Computed values

[PBE+D3] Cr2O3 [R-3c]: G (polycrystalline average) = 99.6 GPa, Young's modulus (isotropic average) = 259 GPa, isotropic Poisson's ratio = 0.299, c11 = 312 GPa, c12 = 135 GPa, c13 = 178 GPa [observed: shear modulus 129 GPa, Young's modulus 314 GPa (experimental value quoted through Pina et al.), Poisson's ratio 0.276 (α-Al2O3 type (trigonal), single crystal, 293 K, Hill average, ultrasonic pulse), C11 374 GPa (single crystal), C12 148 GPa (single crystal), C13 175 GPa (eskolaite, 298 K)]
[PBE0] GdRh [Pm-3m]: a-axis lattice constant = 3.461 angstrom [observed: a = 3.435 Å (CsCl type, 298 K)]
[r2SCAN+rVV10] W2BiEuO9 [Pnma, no. 62]: V/N = 13.9 Å^3/atom [observed: volume 13.99 Å³/atom (293 K, diffraction)]
[rVV10] LiF [Fm-3m, no. 225] (remark: without LO-TO splitting): maximum zone-center phonon frequency (no LO-TO splitting) = 296 cm-1 [observed: highest zone-centre phonon 305.2 cm⁻¹]
[HSEsol] famatinite-type Cu3SbSe4: a-axis lattice constant = 5.612 angstrom, c-axis length = 11.198 angstrom [observed: a = 5.654 Å]
[r2SCAN+D4] pyrite-type NiS2 [Pa-3]: formation energy per atom = -0.46 eV per atom [observed: formation enthalpy -131.4 kJ/mol, or -0.454 eV/atom (298 K)]
[vdW-DF-cx] In [I4/mmm, no. 139]: c33 = 50.9 GPa, c44 = 6.9 GPa, c66 = 6.5 GPa [observed: C33 45.1 GPa (tetragonal, single crystal), C44 6.51 GPa (single crystal, 300 K), C66 12.2 GPa (single crystal, 293 K)]
[rVV10] alpha-Bi2O3 [P2_1/c, no. 14]: V/N = 17.1 Å^3/atom [observed: volume 16.47 Å³/atom (diffraction)]
[B3LYP] natisite-type TiLi2GeO5: calculated E_g^dir = 6.00 eV
[r2SCAN0] PbFeO4B [Pnma, no. 62]: G (polycrystalline average) = 42.7 GPa, Young's modulus (isotropic average) = 109 GPa, isotropic Poisson's ratio = 0.273, c11 = 72.6 GPa, c12 = 46.7 GPa, c13 = 72.1 GPa
[MS2] SnNb2O6 [C2/c]: V/N = 13.0 Å^3/atom [observed: volume 12.87 Å³/atom (diffraction)]
[revPBE+D3] EuGe2-type SrGe2: formation energy per atom = -0.56 eV per atom